Simulation summary

Within r2SCAN meta-GGA, FeCo4Ga (C2/m) is found to have an average DOS within approximately ±0.2 eV of the Fermi level of 0.673 states/eV per atom, an electron spin polarization in an energy window around E_F of -56.95 % and a largest local magnetic moment (spin contribution) of 2.899 Bohr magnetons.

Within HSE06+D3, 3R-MoS₂ (R3m) is found to have a volume of 17.6 Å3/atom. Experimentally, it has a volume of 17.73 Å³/atom (diffraction).